DFT results

At the r²SCAN+U level, tetragonal Mn2Ti3SnO12 [P-421m, No. 113] shows a cell volume per atom of 10.3 Å³ per atom.

According to DFT-r2SCAN, rhombohedral Sm18Si4As17 [R-3m, No. 166] has a mass density of 6.78 g/cm^3, a ΔE vs. competing phases of 37 meV per atom and a DOS at the Fermi level of 0.12 per eV per atom.

According to DFT-r2SCAN, Cu3Ga [I4/mmm] has a mass density of 8.92 g/cm^3, a ΔE vs. competing phases of 7 meV per atom, a crystal binding energy relative to isolated atoms of 3.73 eV/atom and a DOS at the Fermi level of 0.28 per eV per atom.

According to DFT-r2SCAN, monoclinic RhTa7Nb7ReO40 (001) [Cm, No. 8] (remark: may be polar) has a surface energy per unit area of 0.88 J/m2.

At the RPBE level, Er2Os3Ir [P63/mmc] (remark: −1.22 eV on another face) shows a RPBE adsorption energy of O of -1.66 eV.

At the DFT-r2SCAN level, tetragonal Ni8Al2Si [P4/mmm, No. 123] shows a cell volume per atom of 11.3 Å³ per atom.

At the r²SCAN+rVV10 level, tetragonal MgZn4Se5 [I-4m2, No. 119] shows a K0 of 64 GPa.

According to DFT-r2SCAN, trigonal RbHf2P3 [P-3m1, No. 164] has a cell volume per atom of 22.7 Å³ per atom.

At the r²SCAN+rVV10 level, rhombohedral Be4As2O [R-3, No. 148] shows a mass density of 3.24 g/cm^3, a ΔE vs. competing phases of 251 meV per atom and a crystal binding energy relative to isolated atoms of 4.24 eV/atom.

At the DFT-PBEsol level, Mo2ZnN [P63/mmc] shows a K0 of 236 GPa.

At the the study of doping limits (r²SCAN, against HSE06's band edges) level, orthorhombic CuBS2 [Pna21, No. 33] shows a VBM-referenced Fermi energy at the hole-doping limit of -0.58 eV and an n-type doping limit below the conduction band minimum of 1.95 eV.

According to DFT-PBEsol, orthorhombic Sc3C2 [Fddd, No. 70] has a shear modulus G of 74 GPa and a Young modulus of 180 GPa.

At the DFT-r2SCAN level, V_N (q = 0) in tetragonal Gd3Ni2B2N3 [I4/mmm, No. 139] (μ_N at the N-rich limit) shows an energy of formation of 3.51 eV.

At the r²SCAN+rVV10 level, rhombohedral Sr5TeSe4 [R-3m, No. 166] shows a mass density of 4.62 g/cm^3, a ΔE vs. competing phases of 10 meV per atom and a crystal binding energy relative to isolated atoms of 4.61 eV/atom.

According to DFT-r2SCAN, orthorhombic Ti2GaGe2Sb (010) [Cmcm, No. 63] has an E_vac − EF of 4.58 eV.

According to DFT-r2SCAN, monoclinic Co16Al14SiB [Cm, No. 8] has a net magnetic moment μ of 0.00 Bohr magnetons per atom.

At the DFT-r2SCAN level, cubic Mo3As [Pm-3n, No. 223] shows a mass density of 10.02 g/cm^3, a crystal binding energy relative to isolated atoms of 4.95 eV/atom and a DOS at the Fermi level of 0.565 per eV per atom.

According to r²SCAN+rVV10, tetragonal Cd2TeSe (001) [P-4m2, No. 115] has a surface energy per unit area of 0.50 J/m2.

According to DFT-r2SCAN, cubic Al4GeP3 [P-43m, No. 215] has a cell volume per atom of 21.4 Å³ per atom.

According to DFT-r2SCAN, orthorhombic ZnSnP2 (zinc tin phosphide) [Pmc21, No. 26] has a ΔHf of -0.26 eV/atom. When ZnSnP2 (I-42d) is measured, the formation enthalpy is -86.6 kJ/mol.

At the DFT-HSE06 level, tetragonal ZnSnAs2 (zinc tin arsenide) [P-4m2, No. 115] shows a calculated band gap of 0.53 eV. In experiments on ZnSnAs2 (I-42d), the band gap is 0.59 eV (single crystal).

According to r²SCAN+U+rVV10, triclinic Cu3Ta2O8 [P-1, No. 2] has a cell volume per atom of 11.3 Å³ per atom.

According to DFT-r2SCAN, rhombohedral Ni3InPbS2 [R-3m, No. 166] has a K0 of 78 GPa.

According to DFT-r2SCAN, AcMo6S8 [R-3] has a mass density of 6.08 g/cm^3, a ΔE vs. competing phases of -69 meV per atom, a crystal binding energy relative to isolated atoms of 5.19 eV/atom and a DOS at the Fermi level of 0.53 per eV per atom.